Simulation summary

Within r2SCAN+rVV10, for the best-conducting or the mean polarisation, Ni3InSnSe2 [R-3m] (remark: above a zero of ε1 at 1.45 eV that is too damped to count) is found to have an energy of the lowest-lying plasmon mode for the most conducting or the mean polarization of 15.97 eV.
Ca1 Cu3 Ni2 [Cmmm] was studied in r2SCAN, where its volume equals 14.1 Å³ per atom.
Within r2SCAN, MnIrO4 [I41md] is found to have a formation enthalpy of -1.46 eV atom⁻¹.
C3 Ta2 V2 [C2/m] was studied in r2SCAN, where its ρ_calc equals 10.47 g/cm3, its formation energy ΔEcp relative to the most competing phases equals 1 meV/atom and its density of states at the Fermi level equals 0.51 per eV per atom.
Within AMSET without the carriers' screening of phonons (r2SCAN's bands fitted to HSE06's, with spin-orbit coupling), Mg1 Se5 Zn4 [P3m1] is found to have a fraction of electron scattering due to polar phonons in the pure crystal at 600 K of 97 %, an AMSET peak σS² along the most favourable axis divided by σS² along the least favourable axis at equal n-type doping and 600 K of 3.9, an AMSET power factor at 600 K and optimal electron doping along the most favourable axis of 3.8 μW/(cm K²), an electrical conductivity σ calculated with AMSET for 10¹⁹ cm⁻³ electron doping at 600 K of 126 S/cm and an AMSET-calculated mobility at 600 K for an electron concentration of 10¹⁹ cm⁻³ of 79 cm²/Vs.
Pr2 Pt3 Si5 [Ibam] was studied in r2SCAN, where its bulk modulus equals 147 GPa.
Within r2SCAN+rVV10, BiPtSbO6 [P-31c] is found to have a modulus of rigidity of 65 GPa and an E-modulus of 171 GPa.
Within a photodiode's simulation (drift-diffusion, with HSE06's gap and AMSET on r2SCAN's bands), α-mercury(II) sulfide is found to have a photodiode f_3dB of 1.27 GHz, an efficiency-bandwidth product of 1.27 GHz, a photodiode saturation current density of 105.3 A/cm² and a QE at 355 nm of 100 %.
Within r2SCAN+DMFT at 600 K with a fixed double counting, Co1 Mn3 [Cmcm] is found to have a visible light transmittance of a 10 nm metal film (DMFT) of 18 %, a paramagnetic gap from the DMFT optics calculation of 0.0 eV, a DMFT optical spectral weight below 0.5 eV relative to band theory of 62 %, an optical absorption coefficient α at λ = 5000 nm (DMFT) of 31.0 per μm, a DMFT-calculated reflectivity R at λ = 5000 nm of 85 % and a flat-surface solar absorptivity calculated by DMFT of 31.2 %.
P3 S4 Y8 [C2/m] was studied in r2SCAN, where its modulus of rigidity equals 58 GPa and its E-modulus equals 142 GPa.
Within r2SCAN+U, Co1 Li4 O6 Te1 [C2] (remark: the magnetic order is undecided) is found to have a magnetization M of 0.25 Bohr magnetons per atom.
Within PBE0, orthorhombic sodium metatantalate [Pnma] is found to have a formation enthalpy of -2.76 eV atom⁻¹. When it is measured, the formation enthalpy is -1378 kJ/mol (orthorhombic perovskite, powder, 298 K, oxide melt solution calorimetry with thermochemical cycle).
Within isotropic Eliashberg theory in r2SCAN, Br1 Cu2 Te1 [P4mm] is found to have an isotropic Eliashberg Tc of 0.3 K.
Within r2SCAN+rVV10, La4 O12 Ti3 (11-23) [R-3] is found to have a γ_surf of 1.46 J/m^2.
Within r2SCAN, Mg2 N4 Si1 Sn1 [Pmn21] is found to have a bulk modulus of 158 GPa.
Within HSEsol, Na2CdSnS4 [I-4] is found to have a formation enthalpy of -0.89 eV atom⁻¹.